Simulation summary

With SevenNet-0 (machine-learned potential), we obtain for PtPd2NiSi4 [Pm] a formation energy from the elements of -0.56 eV per atom.

With SevenNet-l3i5 (machine-learned potential), we obtain for Au2AgSn [P-6m2] a lowest optical-branch frequency at the BZ center (negative for an imaginary mode) of 61.04 cm^-1.

Calculations on GeSiN2O [P21, monoclinic] (+3% biaxial strain in the (100) plane) with DFT-PBEsol (remark: doubtful) yield a hole effective mass (harmonic mean over directions) of 5.284 mₑ.

With PET-MAD-S 1.6 (machine-learned potential), we obtain for Ga3Al2As4Sb [R3m, rhombohedral] (-1.6% biaxial strain in the (0001) plane) an atomic volume of 23.5 Å³/atom.

With DFT (LDA), we obtain for TiCrO2Br2 [Pmm2] a net magnetic moment μ of 0.66 μB per atom.

Calculations on Fe2Ni3Ag3 [P4mm, tetragonal] with DFT-PBEsol yield a net magnetic moment μ of 1.04 μB per atom.

With TPSS, we obtain for B2 TiNi an atomic volume of 13.2 Å³/atom. As measured, TiNi (P21/m) has a volume of 13.70 Å³/atom (diffraction).

Calculations on MgZnCd2O4 [Cmc21, orthorhombic] (-2.4% biaxial strain in the (010) plane) with CHGNet 0.3.0 (machine-learned potential) yield an atomic volume of 14.2 Å³/atom.

Calculations on 2H-LiNbS2 [P63/mmc] (-2.4% uniaxial strain along [11-20]) with CHGNet 0.3.0 (machine-learned potential) yield a lowest optical-branch frequency at the BZ center (negative for an imaginary mode) of 34.19 cm^-1.

With DFT-PBE, we obtain for SrPbHfZrO6 [R3m, rhombohedral] an atomic volume of 14.6 Å³/atom.

With PET-OMat-S (machine-learned potential), we obtain for CrMnTe2 [Pnnm, orthorhombic] an atomic volume of 23.3 Å³/atom.

Calculations on CuCdGaO3 [P3m1, trigonal] with WC (remark: doubtful: the average over energy may be far from the value at the Fermi level itself, and can even change the other way) yield a density of electronic states g(E) within roughly 0.2 eV on either side of the Fermi level of 0.590 states/eV per atom.

Calculations on Ti2CoAl3 [P4mm, tetragonal] (at 5 GPa) with DFT-PBE yield a density of electronic states g(E) within roughly 0.2 eV on either side of the Fermi level of 0.754 states/eV per atom.

With DFT-PBEsol, we obtain for MgSiCSe [R3m, rhombohedral] (on the lattice of MgGeCSe) a mean NN distance of 2.038 angstrom.

Calculations on NaLiCu2O2 [Immm, orthorhombic] with DFT-PBEsol yield an a of 4.476 angstrom, a unit-cell parameter b of 8.233 angstrom, a length of lattice vector c of 8.656 angstrom, a ρ of 3.936 g cm⁻³ and a mean NN distance of 1.916 angstrom.

With DFT-PBEsol, we obtain for B-Ta2O5 [C2/c] (+2.25% shear strain between [001] and [010]) (remark: doubtful) a me* of 1.37 mₑ.

With rev-vdW-DF2, we obtain for VCl2I2 [Cmmm, orthorhombic] a formation energy from the elements of -1.01 eV per atom.

Calculations on zinc-blende AlP [F-43m] (at 1.5 GPa) with r2SCAN+D3(BJ) (remark: without LO-TO splitting) yield an ω_max(Γ) of 454 cm^-1. Measurements on AlP (zincblende, F-43m) at ambient pressure find a zone-centre TO phonon of 54.5 meV, or 440 cm⁻¹.

With DFT-PBE, we obtain for simple cubic Ge a density of electronic states g(E) within roughly 0.2 eV on either side of the Fermi level of 0.482 states/eV per atom and a mean Fermi velocity ⟨vF⟩ of 13.89 10⁵ m/s.

With DFT-PBEsol, we obtain for GeTiO4 [P-4m2] a ρ of 5.260 g cm⁻³, a mean NN distance of 1.853 angstrom, an a of 3.298 angstrom, a length of lattice vector c of 5.353 angstrom and a mean distance d_avg of the 4 nearest atoms from the Ti site of 1.855 angstrom.

Calculations on Cd6S5Se [P3m1, trigonal] with DFT-r2SCAN yield a calculated direct band gap of 1.284 eV.

Calculations on Ta2PbSi [Pmn21, orthorhombic] with DFT-PBE yield a density of electronic states g(E) within roughly 0.2 eV on either side of the Fermi level of 0.529 states/eV per atom.

Calculations on HNiO2 [Cmcm, orthorhombic] with DFT-PBEsol yield an atomic volume of 7.7 Å³/atom.

With HSE06@PBE, we obtain for Ga4TeSe3 [P3m1, trigonal] (-0.75% uniaxial strain along [1-100]) a calculated direct band gap of 1.149 eV.

With DFT-PBEsol, we obtain for CoFe [Amm2] (+1.2% biaxial strain in the (100) plane) (remark: doubtful) a strain-induced change in total energy of 3.800 meV per atom.

With DFT-PBE, we obtain for CSi7 [Amm2, orthorhombic] a density of electronic states g(E) within roughly 0.2 eV on either side of the Fermi level of 0.084 states/eV per atom.

Calculations on ScPb2NbO6 [Amm2, orthorhombic] (+2% biaxial strain in the (001) plane) with DFT-PBEsol yield an a of 8.194 angstrom, a unit-cell parameter b of 5.910 angstrom, a length of lattice vector c of 5.805 angstrom, a ρ of 7.659 g cm⁻³, a mean NN distance of 2.035 angstrom and a distance from Pb to its farthest first-shell neighbor of 2.459 angstrom.

Calculations on NbS2 [Pa-3] (at 8 GPa) with PBE+D3(BJ) yield an atomic volume of 17.2 Å³/atom.

Calculations on HgZnS2 [R3m] with DFT (LDA) yield a ρ of 6.350 g cm⁻³, a mean NN distance of 2.352 angstrom, an a of 3.916 angstrom, a length of lattice vector c of 19.50 angstrom and a mean distance d_avg of the 4 nearest atoms from the S site of 2.417 angstrom.

With DFT-PBEsol, we obtain for BeHg3O4 [I-42m, tetragonal] an atomic volume of 14.0 Å³/atom.

Calculations on Ta2Te5 [I4/mmm, tetragonal] with DFT-PBE yield a density of electronic states g(E) within roughly 0.2 eV on either side of the Fermi level of 0.664 states/eV per atom.

With DFT-PBE, we obtain for Ni a net magnetic moment μ of 0.66 μB per atom. Measurements on Ni (Fm-3m) find a saturation moment per atom of 0.61 μB (fcc, 0 K).